DFT results

compound; symmetry; case; theory; remark; result; expt.
V2CoNi2Si4; P3m1; -; PET-OMat-S (machine-learned potential); -; "VRH shear modulus G 48.63 GPa; Young's modulus E in the Hill approximation 132.2 GPa; elastic tensor component C11 212.2 GPa; elastic tensor component C12 132.6 GPa; elastic tensor component C13 128.2 GPa; elastic tensor component C33 202.0 GPa"; -
ZrCoGe2; P4/nmm; -; MACE-MPA-0 (machine-learned potential); -; "elastic tensor component C44 88.40 GPa; isotropic Poisson ratio (VRH) 0.253; longitudinal sound speed in the polycrystalline material 5.588 km/s; polycrystalline shear wave velocity 3.215 km/s; elastic Debye temperature θ_D 419.9 K"; -
Ag4Au4Al; Cm; (001) biaxial strain, ε = +2%; DFT (PBEsol); -; average volume per atom 16.7 Å^3/atom; -
SrMg2La; Fm-3m; -; WC; without LO-TO splitting; maximum zone-center phonon frequency (no LO-TO splitting) 189 cm-1; -
Na2Ta2Se3S; P3m1; under biaxial strain of +2% in the (0001) plane, other dimensions fixed; SevenNet-l3i5 (machine-learned potential); -; "E_strain 9.141 meV/atom; average in-plane stress (tensile positive) 3.526 GPa"; -
In4Co; Ibam; on the lattice of Mg4Co; HSE06 hybrid DFT; doubtful; "density of states N(E) averaged over approximately E_F ± 0.2 eV 0.320 states/eV per atom; spin polarization P close to the Fermi level -0.51 %; maximum local spin moment 1.625 μ_B"; -
Ta5W3N6; C2/m; -; r2SCAN meta-GGA; -; avg. NN distance at the W site (4 neighbors) 2.142 Å; -
B20 manganese monogermanide; -; +3% axial strain in the [001] direction; HSE12s; -; calculated band gap E_g 0.00 eV; unstrained MnGe (P213): band gap = 0 eV (a metal, no gap)
ZrHf4Co; P4/mmm; -1.2% axial strain in the [001] direction; HSE06 hybrid DFT; -; density of states N(E) averaged over approximately E_F ± 0.2 eV 0.759 states/eV per atom; -
Mg2Zn3S4Te; R3m; -; M08-SO; -; "energy at which optical absorption first reaches 10 per micrometre 5.554 eV; reflectance at 589 nm 12.78 %; optical constant n at 589 nm 2.113; optical extinction coefficient at a wavelength of 589 nm 0.000; optical constant n at 193 nm 2.903; optical extinction coefficient at a wavelength of 193 nm 0.363"; -
silicon monoselenide; Fm-3m; -; r2SCAN+rVV10; -; "mass per unit volume 4.452 g cm⁻³; mean nearest-neighbour distance 2.713 Å; lattice constant a 5.426 Å; minimum pair distance r_min around Si sites 2.713 Å"; -
PbTiGeO5; C2/c; at 8 GPa; r2SCAN meta-GGA; -; average volume per atom 12.3 Å^3/atom; -
Sr2RhAl; R3m; -; MS2; -; "density of states N(E) averaged over approximately E_F ± 0.2 eV 0.685 states/eV per atom; mean carrier speed at the Fermi energy 4.009 10⁵ m/s"; -
NiAgGe2; P21/m; -; HSE06 hybrid DFT; -; calculated band gap E_g 0.00 eV; -
Nb7Mo; I4/mmm; -; DFT-LDA; -; density of states N(E) averaged over approximately E_F ± 0.2 eV 1.231 states/eV per atom; -
Mg3PtAu2; P4/mmm; -; DFT (PBEsol); -; "elastic tensor component C33 126.8 GPa; elastic tensor component C44 68.24 GPa; isotropic Poisson ratio (VRH) 0.340"; -
V6Ru7; R-3m; +1.5% [0001] uniaxial strain, lateral dimensions fixed; r2SCAN meta-GGA; -; "mean nearest-neighbour distance 2.498 Å; minimum distance from Ru to its nearest neighbors 2.393 Å; maximum distance from Ru to its first-shell neighbors 3.002 Å"; -
MgZn7O8; Cm; (100) biaxial strain, ε = -0.8%; r2SCAN meta-GGA; -; "directionally averaged hole effective mass (harmonic mean) 0.720 m_e; E_strain 0.863 meV/atom; average in-plane stress (tensile positive) -1.414 GPa"; -
VMo2NbSe8; P2/m; -; DFT (PBEsol); -; E_f -0.52 eV atom⁻¹; -
BaPtSi3; I4mm; (001) biaxial strain, ε = -1.5%; PET-OMAD-S (machine-learned potential); -; "E_strain 4.689 meV/atom; average in-plane stress (tensile positive) -2.653 GPa"; -
ZnFe2O4; Imma; -; vdW-DF-cx; doubtful: it includes the strain energy of another functional's geometry; E_f -1.49 eV atom⁻¹; ZnFe2O4 (Fd-3m): formation enthalpy = -1169.4 kJ/mol, or -1.7314 eV/atom
CaLiBi; P63/mmc; -; rev-vdW-DF2; -; lowest ω_opt(Γ) (< 0 if imaginary) -71.69 cm-1; -
BaRu2SiP; I4mm; -; PET-OMat-S (machine-learned potential); -; E_f -0.75 eV atom⁻¹; -
tetragonal perovskite sodium tantalate; -; -; DFT (PBEsol); -; average volume per atom 11.9 Å^3/atom; NaTaO3 (Pnma): volume = 11.74 Å³/atom (diffraction)